First-principles data

* Li2NCl in P-6m2: GGA-PBE energy of formation -1.02 eV per atom
* Au2Ge in P63/mmc: PET-OMAD-S (machine-learned potential) energy of formation 0.07 eV per atom
* CuZnSn4O10 in Amm2: GGA-PBEsol energy of formation -1.49 eV per atom
* Sn2C in P3m1: GGA-PBEsol energy of formation 0.60 eV per atom
* Ga5NP2As2 in R3m: PET-MAD-S 1.6 (machine-learned potential) energy of formation -0.33 eV per atom
* HfC in P63mc: GGA-PBEsol (remark: doubtful: it includes the strain energy of another functional's geometry) energy of formation -0.40 eV per atom [lab value: HfC (Fm-3m): formation enthalpy = -218.8 kJ/mol, or -1.134 eV/atom]
* WNbSSe3 in P3m1: r²SCAN (remark: doubtful: it includes the strain energy of another functional's geometry) energy of formation -0.85 eV per atom
* Hf3NbO8 in P4/mmm: r²SCAN energy of formation -3.41 eV per atom
* Bi2Sb2S3Se3 in R3m: PBE+D3(BJ) energy of formation -0.35 eV per atom
* cubic lanthanum chromite: LDA (remark: not the ground state; doubtful: it includes the strain energy of another functional's geometry) energy of formation -3.00 eV per atom [lab value: LaCrO3 (Pnma): formation enthalpy = -1536 kJ/mol (298.15 K, from solid-state cell emf measured at 875-1175 K)]
* SrCaTi2O6 in P4/mmm: GGA-PBEsol energy of formation -3.22 eV per atom
* Ba3WSe6 in Fm-3m: r²SCAN energy of formation -1.29 eV per atom
* Pb2ZnTe3 in I4/mmm: GGA-PBE energy of formation -0.27 eV per atom
* WRe3O12 in Pmm2: rev-vdW-DF2 energy of formation -1.70 eV per atom
* Li3PO4 in Pnma: r²SCAN energy of formation -2.65 eV per atom [lab value: Li3PO4 (phase not stated): formation enthalpy = -2095.8 kJ/mol (298.15 K)]
* Ge2Bi2Se2Te3 in Cm: GGA-PBEsol energy of formation -0.15 eV per atom
* MnRu3 in P4/mmm: GGA-PBEsol (remark: doubtful) energy of formation 0.11 eV per atom
* ScAuGe in P4222: GGA-PBEsol energy of formation -0.34 eV per atom
* double perovskite LiBa2ReO6: GGA-PBE energy of formation -2.42 eV per atom
* In2NAs in P-4m2: PW91 energy of formation 0.11 eV per atom
* MnFeTe2 in P-3m1: GGA-PBEsol energy of formation -0.04 eV per atom
* Hg2Bi in Fd-3m: PET-OMat-S (machine-learned potential) energy of formation 0.23 eV per atom
* GeSi7C8 in P3m1: revPBE (remark: doubtful: it includes the strain energy of another functional's geometry) energy of formation -0.14 eV per atom
* Ta2Si3C3Sn2 in R3m: TPSS (remark: doubtful: it includes the strain energy of another functional's geometry) energy of formation 0.32 eV per atom